{"formula": "monoclinic Cd3PbSe2Te2", "sg": "#6", "xc": "PBE", "volume per atom [Å³/atom]": 35.3}
{"formula": "Ga5PAs4", "sg": "R3m", "xc": "PBEsol", "average electron effective mass [m0]": 0.04}
{"formula": "trigonal C2SiTa", "sg": "#156", "case": "(0001)-plane biaxial strain: +1.2%", "xc": "PBEsol", "a-axis length [Å]": 3.232, "c lattice constant [Å]": 16.37, "crystallographic density D_x [g/cm^3]": 7.841, "mean nearest-neighbor separation [Å]": 1.966, "minimum first-shell distance around C [Å]": 1.902, "maximum first-shell bond length around carbon [Å]": 2.138}
{"formula": "rhombohedral ordered InAl0.5Ga0.5O3", "sg": "#146", "xc": "PBE", "volume per atom [Å³/atom]": 11.0}
{"formula": "rhombohedral AsSe3Tl3", "sg": "#160", "xc": "MACE-MPA-0 (machine-learned potential)", "formation energy [eV/atom]": -0.33}
{"formula": "YSc2InN4", "sg": "I4/mmm", "case": "on the lattice of YSc2GaN4", "xc": "r2SCAN+SOC", "hole conductivity effective mass (directional harmonic mean) [m0]": 0.598}
{"formula": "trigonal ordered Ta0.5Nb0.5S0.5Se1.5", "sg": "#156", "case": "(0001)-plane biaxial strain: +1.5%", "xc": "r²SCAN", "remark": "doubtful", "mean density of states in a window of roughly ±0.4 eV centred on E_F [states/eV per atom]": 0.668}
{"formula": "trigonal AlNO4", "sg": "#152", "xc": "PBEsol", "average electron effective mass [m0]": 0.55}
{"formula": "rhombohedral AuBr2Na", "sg": "#166", "case": "under 0.5 GPa pressure", "xc": "PBEsol", "remark": "doubtful", "hole conductivity effective mass (directional harmonic mean) [m0]": 0.889}
{"formula": "L12 Ni3Pd", "xc": "EAM (force field)", "G_Hill [GPa]": 62.60, "VRH-averaged elastic modulus E [GPa]": 165.8, "C11 [GPa]": 204.1, "C12 [GPa]": 133.6, "C44 [GPa]": 91.95, "ν (Hill average)": 0.324}
{"formula": "Pb2HfNbO6", "sg": "P4/mmm", "case": "+1% uniaxial strain along [001]", "xc": "PBE", "computed band gap [eV]": 0.00}
{"formula": "orthorhombic AgCu3O2", "sg": "#64", "case": "(001)-plane biaxial strain: -2%", "xc": "LDA", "remark": "doubtful", "mean in-plane normal stress in the tension-positive convention [GPa]": -0.974}
{"formula": "cubic GeTe", "sg": "#225", "lab value": "volume 26.81 Å³/atom (diffraction)", "xc": "MACE-MPA-0 (machine-learned potential)", "volume per atom [Å³/atom]": 27.1}
{"formula": "trigonal AlIn2N6Sc3", "sg": "#157", "xc": "LDA", "remark": "doubtful: it includes the strain energy of another functional's geometry", "formation energy [eV/atom]": -1.38}
{"formula": "tetragonal ordered Cd0.5Zn0.5O", "sg": "#115", "case": "uniaxial strain ε = -0.75% along [100]", "xc": "PBEsol", "c lattice constant [Å]": 4.940, "crystallographic density D_x [g/cm^3]": 6.280, "mean nearest-neighbor separation [Å]": 2.035, "minimum first-shell distance around Cd [Å]": 2.188, "maximum first-shell bond length around cadmium [Å]": 2.189, "mean transverse normal strain [%]": 0.285}
{"formula": "beta-NaFeO2-type MgN2Si", "lab value": "highest zone-centre phonon 1026 cm⁻¹ (wurtzite-derived orthorhombic, powder, Raman)", "xc": "PBEsol", "remark": "without LO-TO splitting", "highest Γ-point phonon frequency [cm^-1]": 947}
{"formula": "monoclinic BiGeMg10", "sg": "#5", "case": "+2.4% biaxial strain parallel to (001), zero out-of-plane strain", "xc": "PBE", "computed band gap [eV]": 0.00}
{"formula": "perovskite-type RbNbO3", "sg": "Amm2", "case": "+1.2% uniaxial strain along [001]", "lab value": "RbNbO3 (Amm2): a = 3.991, b = 5.822, c = 5.864 Å (300 K, diffraction, on the paper's own axes)", "xc": "PBEsol", "a-axis length [Å]": 3.971, "b-axis lattice constant [Å]": 5.801, "c lattice constant [Å]": 5.890, "crystallographic density D_x [g/cm^3]": 5.541, "maximum first-shell bond length around oxygen [Å]": 2.001, "mean transverse normal strain [%]": -0.105}
{"formula": "tetragonal CuGdLaO4", "sg": "#107", "case": "(001)-plane biaxial strain: +0.75%", "xc": "PBE", "volume per atom [Å³/atom]": 14.0}
{"formula": "BaPbSn2O6", "sg": "Pm", "xc": "MACE-MPA-0 (machine-learned potential)", "remark": "without LO-TO splitting", "highest Γ-point phonon frequency [cm^-1]": 682}
{"formula": "rock-salt ScN", "sg": "Fm-3m", "xc": "PET-OMat-S (machine-learned potential)", "G_Hill [GPa]": 151.8, "VRH-averaged elastic modulus E [GPa]": 361.9, "C11 [GPa]": 377.7, "C12 [GPa]": 104.8, "C44 [GPa]": 163.0, "ν (Hill average)": 0.192}
{"formula": "monoclinic AlCoNa2O4", "sg": "#12", "case": "uniaxial strain ε = -2.4% along [001]", "xc": "PET-MAD-S 1.6 (machine-learned potential)", "total energy per atom referenced to zero strain [meV per atom]": 4.957, "stress along the uniaxial loading direction (positive for tension) [GPa]": -7.136}
{"formula": "orthorhombic AsBrSn2", "sg": "#38", "case": "uniaxial strain ε = +3% along [100]", "xc": "rev-vdW-DF2", "volume per atom [Å³/atom]": 28.1}
{"formula": "hexagonal STeTi", "sg": "#187", "xc": "PBEsol", "net magnetization [Bohr magnetons per atom]": 0.00}
{"formula": "Ge2Sb2S5", "sg": "P-3m1", "xc": "PBE", "computed smallest direct gap [eV]": 0.375}
{"formula": "tetragonal F2V", "sg": "#136", "case": "(001)-plane biaxial strain: -1%", "xc": "PBE+U", "average electron effective mass [m0]": 0.55}
{"formula": "α-cristobalite GeO2", "sg": "#92", "xc": "LDA", "average electron effective mass [m0]": 0.41}
{"formula": "zinc-blende InP", "case": "(001)-plane biaxial strain: +2%", "xc": "LDA", "total energy per atom referenced to zero strain [meV per atom]": 5.595, "mean in-plane normal stress in the tension-positive convention [GPa]": 1.767}
{"formula": "monoclinic ordered In0.5Ga0.5S0.125Se0.875", "sg": "#6", "case": "uniaxial strain ε = -2.4% along [010]", "xc": "HSE06@PBE", "computed smallest direct gap [eV]": 1.403}
{"formula": "orthorhombic ordered Sr0.25Ca0.75Si2", "sg": "#21", "case": "uniaxial strain ε = -3.6% along [010]", "xc": "PBE+SOC", "computed band gap [eV]": 0.00}
{"formula": "Mo3WTe8", "sg": "Imm2", "case": "+1% biaxial strain in the (010) plane", "xc": "r2SCAN+rVV10", "maximum first-shell bond length around tellurium [Å]": 2.734, "relative change in the (010) interplanar spacing [%]": -0.499}
{"formula": "trigonal ordered W0.75Mo0.25S0.5Se1.5", "sg": "#156", "xc": "PBE+D3(BJ)", "a-axis length [Å]": 3.244, "c lattice constant [Å]": 25.19, "crystallographic density D_x [g/cm^3]": 8.575, "mean nearest-neighbor separation [Å]": 2.491, "minimum first-shell distance around Mo [Å]": 2.518, "maximum first-shell bond length around molybdenum [Å]": 2.520}